Simulation summary

PBE gives trigonal intermetallic TiMnSn in P321, No. 150 an a-axis length of 7.531 Å and a cell parameter along the c axis of 3.125 Å.
PBE predicts that Fe9Pt2Ni in P4/mmm (remark: doubtful) has an a-axis length of 4.003 Å, a cell parameter along the c axis of 9.439 Å and a ⟨d⟩ from the Ni site to its 12 NNs of 2.598 Å.
PBEsol predicts that rhombohedral In2Ga5P7 (indium gallium phosphide) in R3m, No. 160 has an a-axis length of 3.930 Å, a cell parameter along the c axis of 67.68 Å, a density of 4.376 g/cm^3, a mean nearest-neighbour distance of 2.374 Å, a shortest In nearest-neighbour distance of 2.475 Å and a longest In–neighbour distance in the first coordination sphere of 2.537 Å.
PBE+D3(BJ) predicts that Ta4RuS8 in P-3m1 (+1.5% biaxial strain in the (0001) plane) has an a-axis length of 3.374 Å, a cell parameter along the c axis of 23.38 Å, a density of 7.792 g/cm^3, a mean nearest-neighbour distance of 2.460 Å, a shortest Ru nearest-neighbour distance of 2.386 Å and a longest Ru–neighbour distance in the first coordination sphere of 2.386 Å.
PBEsol gives monoclinic V3Se4 (vanadium selenide) in C2/m, No. 12 (FM) an a-axis length of 13.06 Å, a cell parameter along the b axis of 3.337 Å, a cell parameter along the c axis of 6.089 Å, a density of 6.505 g/cm^3, a mean nearest-neighbour distance of 2.458 Å and a conventional unit cell angle β of 115.6 degrees. In the lab, V3Se4 (C2/m) shows a = 13.247, b = 3.463, c = 6.204 Å (single crystal, single-crystal structure refinement, on the paper's own axes).
PBE+U predicts that monoclinic Mn2Sn4O9F2 in C2/m, No. 12 has an a-axis length of 15.89 Å, a cell parameter along the b axis of 3.877 Å, a cell parameter along the c axis of 10.46 Å and a conventional unit cell angle β of 130.8 degrees.
PBEsol predicts that a 2D sheet of CrGaS2Br2 has an a-axis length of 3.518 Å, a cell parameter along the b axis of 4.774 Å, a mean nearest-neighbour distance of 2.435 Å and a thickness between the outermost atoms of 5.661 Å.
LDA gives monoclinic RuNiSi2 (ruthenium nickel silicide) in P21, No. 4 an a-axis length of 4.536 Å, a cell parameter along the b axis of 4.580 Å, a cell parameter along the c axis of 4.538 Å, a density of 7.606 g/cm^3, a mean nearest-neighbour distance of 2.354 Å and a conventional unit cell angle β of 90.05 degrees.
PBE gives tetragonal Cu2InGaS4 (copper indium gallium sulfide) in I-4, No. 82 (-1% (001) biaxial strain) an a-axis length of 5.417 Å, a cell parameter along the c axis of 11.09 Å, a density of 4.491 g/cm^3, a mean nearest-neighbour distance of 2.340 Å, a shortest Cu nearest-neighbour distance of 2.313 Å and a longest Cu–neighbour distance in the first coordination sphere of 2.325 Å.
PBE gives Na2Re2AsP in P4mm (+3% biaxial strain in the (001) plane) an a-axis length of 4.085 Å, a cell parameter along the c axis of 7.027 Å, a density of 7.424 g/cm^3, a mean nearest-neighbour distance of 2.666 Å, a shortest As nearest-neighbour distance of 2.554 Å and a longest As–neighbour distance in the first coordination sphere of 2.554 Å.
PBE+U gives cubic LiFeO2 (lithium iron oxide) in Fd-3m, No. 227 an a-axis length of 8.435 Å.
r2SCAN predicts that NbRu2IrO8 in Imm2 (at 5 GPa) has an a-axis length of 6.411 Å, a cell parameter along the b axis of 6.527 Å, a cell parameter along the c axis of 6.128 Å, a density of 7.969 g/cm^3, a mean nearest-neighbour distance of 1.957 Å and a shortest Ir nearest-neighbour distance of 1.965 Å.
PBEsol gives tetragonal Cu2In2SnSb (copper indium tin antimonide) in P-4m2, No. 115 (+1.5% (001) biaxial strain) an a-axis length of 4.568 Å, a cell parameter along the c axis of 6.253 Å, a density of 7.601 g/cm^3, a mean nearest-neighbour distance of 2.765 Å, a shortest In nearest-neighbour distance of 2.775 Å and a longest In–neighbour distance in the first coordination sphere of 2.775 Å.
PBEsol gives monoclinic TiPdPt2Si3Ge in Pm, No. 6 (-2.25% uniaxial deformation along [001]) an a-axis length of 5.610 Å, a cell parameter along the b axis of 3.602 Å, a cell parameter along the c axis of 6.049 Å, a density of 9.527 g/cm^3, a mean nearest-neighbour distance of 2.451 Å and a shortest Pd nearest-neighbour distance of 2.422 Å.
PBEsol predicts that Ta2WMoP4 in P3m1 has an a-axis length of 3.246 Å, a cell parameter along the c axis of 13.00 Å, a density of 10.71 g/cm^3 and a mean nearest-neighbour distance of 2.473 Å.
PBEsol gives orthorhombic intermetallic MnPd2 in Pnma, No. 62 an a-axis length of 5.397 Å, a cell parameter along the b axis of 3.930 Å, a cell parameter along the c axis of 8.041 Å, a density of 10.43 g/cm^3, a mean nearest-neighbour distance of 2.655 Å and a shortest Mn nearest-neighbour distance of 2.646 Å.
PBEsol predicts that monoclinic Zr4Nb2CN5 in Pm, No. 6 has an a-axis length of 5.536 Å, a cell parameter along the b axis of 3.190 Å, a cell parameter along the c axis of 7.790 Å, a density of 7.637 g/cm^3, a mean nearest-neighbour distance of 2.229 Å and a conventional unit cell angle β of 90.27 degrees.
PBE+D3(BJ) gives a 2D sheet of Pt2Se3Te an a-axis length of 3.816 Å, a mean nearest-neighbour distance of 2.563 Å and a thickness between the outermost atoms of 7.673 Å.
PBEsol predicts that orthorhombic intermetallic AgCuAl in Imm2, No. 44 (at a pressure of 1.5 GPa) has an a-axis length of 3.011 Å, a cell parameter along the b axis of 3.225 Å, a cell parameter along the c axis of 8.632 Å, a density of 7.860 g/cm^3, a mean nearest-neighbour distance of 2.583 Å and a shortest Ag nearest-neighbour distance of 2.685 Å.
r2SCAN gives hexagonal intermetallic ThRh2 in P63/mmc, No. 194 (at a pressure of 1.5 GPa) an a-axis length of 4.691 Å, a cell parameter along the c axis of 5.903 Å, a density of 12.93 g/cm^3, a mean nearest-neighbour distance of 2.789 Å, a shortest Rh nearest-neighbour distance of 2.708 Å and a longest Rh–neighbour distance in the first coordination sphere of 3.084 Å. Experimentally, ThRh2 (Ni2In type, P63/mmc) at ambient pressure has a = 4.629, c = 5.849 Å.
PBE predicts that Ruddlesden–Popper Li2SrNb2O7 in Cmcm, No. 63 (+1.5% (001) biaxial strain) has an a-axis length of 18.51 Å, a cell parameter along the b axis of 5.718 Å, a cell parameter along the c axis of 5.569 Å, a density of 4.500 g/cm^3, a mean nearest-neighbour distance of 2.028 Å and a shortest O nearest-neighbour distance of 1.875 Å. In the lab, Li2SrNb2O7 (Cmcm) shows a = 18.007, b = 5.598, c = 5.592 Å (diffraction, on the paper's own axes).
PBE gives orthorhombic LaOH in Fddd, No. 70 an a-axis length of 7.664 Å, a cell parameter along the b axis of 9.518 Å, a cell parameter along the c axis of 11.56 Å, a density of 4.914 g/cm^3, a mean nearest-neighbour distance of 2.410 Å and a shortest H nearest-neighbour distance of 2.410 Å.
PBEsol gives tetragonal KScTi2O6 (potassium scandium titanium oxide) in I-42m, No. 121 (at a pressure of 3 GPa) an a-axis length of 5.254 Å, a cell parameter along the c axis of 7.775 Å, a density of 4.267 g/cm^3, a mean nearest-neighbour distance of 2.031 Å, a shortest O nearest-neighbour distance of 1.944 Å and a longest O–neighbour distance in the first coordination sphere of 2.125 Å.
PBE gives rhombohedral Zr3N2 (zirconium nitride) in R-3c, No. 167 an a-axis length of 5.655 Å, a cell parameter along the c axis of 15.74 Å, a density of 6.894 g/cm^3, a mean nearest-neighbour distance of 2.270 Å, a shortest Zr nearest-neighbour distance of 2.270 Å and a longest Zr–neighbour distance in the first coordination sphere of 2.308 Å.
PBE gives VNbCB in R3m an a-axis length of 3.110 Å, a cell parameter along the c axis of 15.19 Å, a density of 6.525 g/cm^3, a mean nearest-neighbour distance of 2.163 Å, a shortest C nearest-neighbour distance of 2.134 Å and a longest C–neighbour distance in the first coordination sphere of 2.216 Å.
PBE predicts that rhombohedral NaNbO3 (sodium niobium oxide) in R3m, No. 160 (+0.75% (0001) biaxial strain) has an a-axis length of 5.674 Å, a cell parameter along the c axis of 6.926 Å, a density of 4.228 g/cm^3, a longest O–neighbour distance in the first coordination sphere of 2.133 Å and an out-of-plane strain ε_⊥ for the (0001) orientation of -0.612 %. Measurements on unstrained NaNbO3 (orthorhombic, Pbcm) find a density of 4.55 g/cm³.
PBE predicts that TiVCu2 in Pmm2 has an a-axis length of 2.611 Å, a cell parameter along the b axis of 4.543 Å, a cell parameter along the c axis of 4.547 Å, a density of 6.956 g/cm^3 and a mean nearest-neighbour distance of 2.595 Å.
PBE gives CsPbClBr2 in P4/mmm (at 2 GPa) an a-axis length of 5.851 Å, a cell parameter along the c axis of 5.552 Å, a density of 4.677 g/cm^3, a mean nearest-neighbour distance of 3.087 Å, a shortest Pb nearest-neighbour distance of 2.776 Å and a longest Pb–neighbour distance in the first coordination sphere of 2.926 Å.
PBEsol predicts that orthorhombic SnSi3O8 in Cmmm, No. 65 (-1.2% uniaxial deformation along [100]) has an a-axis length of 5.967 Å, a cell parameter along the b axis of 6.216 Å, a cell parameter along the c axis of 5.699 Å, a density of 5.199 g/cm^3, a mean nearest-neighbour distance of 1.805 Å and a shortest Si nearest-neighbour distance of 1.760 Å.
PBE gives In3Al2BN6 in Cm an a-axis length of 17.20 Å, a cell parameter along the b axis of 3.278 Å, a cell parameter along the c axis of 5.223 Å, a density of 5.563 g/cm^3, a mean nearest-neighbour distance of 1.855 Å and a conventional unit cell angle β of 91.37 degrees.
PBE predicts that trigonal CdHgSe2 (cadmium mercury selenide) in P3m1, No. 156 has an a-axis length of 4.413 Å, a cell parameter along the c axis of 7.202 Å, a density of 6.439 g/cm^3, a mean nearest-neighbour distance of 2.698 Å, a shortest Hg nearest-neighbour distance of 2.708 Å and a longest Hg–neighbour distance in the first coordination sphere of 2.717 Å.
PBE+U gives orthorhombic LiVSiO4 in Cmcm, No. 63 an a-axis length of 5.517 Å, a cell parameter along the b axis of 8.285 Å and a cell parameter along the c axis of 6.202 Å.